First-principles data

AlIn5P5Sb (P3m1, #156) was studied in vdW-DF-C09, where its theoretical energy band gap equals 0.0 eV.
Within r²SCAN, CGe3PbSi3 (P3m1, #156) is found to have a theoretical energy band gap of 0.0 eV.
FSSm (P4/nmm, #129) (under 12 GPa pressure) was studied in GGA-PBEsol, where its theoretical energy band gap equals 0.0 eV. In the lab, FSSm (P4/nmm) at ambient pressure shows a band gap of 2.53 eV (optical absorption edge).
AuIn2IrLi4 (P-6m2, #187) was studied in DFT-LDA, where its theoretical energy band gap equals 0.0 eV.
Within DFT-LDA, Al2O5Sr2 (P4/mmm, #123) is found to have a theoretical energy band gap of 1.6 eV.
Ag12Cr2Mo (I4/m, #87) was studied in MVS, where its theoretical energy band gap equals 0.0 eV.
Within DD-RSH-CAM, zincblende CdSe (+1.5% axial strain in the [111] direction) is found to have a theoretical energy band gap of 1.5 eV. In the lab, unstrained CdSe (sphalerite, F-43m) shows a band gap of 1.7 eV (300 K, direct).
Ta3RhCo4Ir4 (P2/m) was studied in HSE, where its theoretical energy band gap equals 0.0 eV.
C6H6AlIO2 (P-1) was studied in r²SCANh, where its theoretical energy band gap equals 4.0 eV.
Within TASK, N3TaZn2 (C2/m, #12) is found to have a theoretical energy band gap of 1.7 eV. Measurements on N3TaZn2 (alloy, P63mc) find a band gap of 2.4 eV (film, UV-Vis absorption).
CrSI (Pmmn) was studied in DFT-LDA (remark: doubtful: the gap is so narrow that the bands may be crossed or inverted), where its theoretical energy band gap equals 0.1 eV.
AgHf4In3 (I4/mmm, #139) (ε_biax = +2% in the (100) plane) was studied in r²SCAN, where its theoretical energy band gap equals 0.0 eV.
Within DFT-LDA, CdMg4S6Zn (P2/m, #10) (under 8 GPa pressure) is found to have a theoretical energy band gap of 1.3 eV.
Within MN12-SX, AsSe (Cmc21, #36) (under 4.5 GPa pressure) is found to have a theoretical energy band gap of 0.0 eV. When AsSe (amorphous) at ambient pressure is measured, the optical gap is 2.0 eV (approximate).
AuGa4Pt3Sr2 (P-4m2, #115) ((001) in-plane biaxial strain of +2%, no out-of-plane cell relaxation) was studied in optB86b-vdW, where its theoretical energy band gap equals 0.0 eV.
Within GGA-PBEsol, B2BaGa2O7 (R32, #155) is found to have a theoretical energy band gap of 3.9 eV.
Within HSE, AgCuIn4Ni6 (I4/mmm, #139) is found to have a theoretical energy band gap of 0.0 eV.
Cl4Cu4I2RbTl (Pm, #6) was studied in HSE, where its theoretical energy band gap equals 3.6 eV.
Within HSE, N2V2WZr (I-4m2, #119) is found to have a theoretical energy band gap of 0.0 eV.
In4Ir (Im-3m, #229) (with the lattice vectors of FeIn4) was studied in GGA-PBEsol, where its theoretical energy band gap equals 0.0 eV.
Within WC, AgInTe2 (I-42d, #122) (under 4 GPa pressure) is found to have a theoretical energy band gap of 0.2 eV. In experiments on AgInTe2 (chalcopyrite, I-42d) at ambient pressure, the band gap is 0.95 eV (thermal gap at 0 K).
Within AM05, Al5Cu2Ni2Rh (P4mm, #99) (ε_biax = +1% in the (001) plane) is found to have a theoretical energy band gap of 0.0 eV.
Within evGW0@r²SCAN, AlB2N3 (P63/m, #176) is found to have a theoretical energy band gap of 4.6 eV.
GaRu4 (I4/m, #87) was studied in PBEsol+DMFT, where its theoretical energy band gap equals 0.0 eV.
Within RS-DDH, CCl4 (C2/c, #15) (under 8 GPa pressure) is found to have a theoretical energy band gap of 6.6 eV.
Within SCAN+rVV10, N5NbTi4 (I4/mmm, #139) (with the lattice vectors of Ti4CrN5) is found to have a theoretical energy band gap of 0.0 eV.
AuBa2Ca (Pmmn, #59) was studied in DFT-LDA, where its theoretical energy band gap equals 0.0 eV.
CrHfIr6 (P4/mmm, #123) was studied in HSE, where its theoretical energy band gap equals 0.0 eV.
Within r²SCAN, TaMo7 (P4/mmm) (-1.6% uniaxial strain along [110]) is found to have a theoretical energy band gap of 0.0 eV.
Within HSEsol, Br2HTl (I4/mcm, #140) is found to have a theoretical energy band gap of 3.3 eV.
Within PBEsol+D3, ordered CuIn0.25Ga0.25Al0.5S2 (Amm2, #38) (-1% axial strain in the [100] direction) is found to have a theoretical energy band gap of 0.9 eV.
Within HSE12, GaInS3 (Cmc21, #36) is found to have a theoretical energy band gap of 3.1 eV. Experiment gives GaInS3 (P61) a band gap of 2.73 eV (imaging spectroscopic ellipsometry).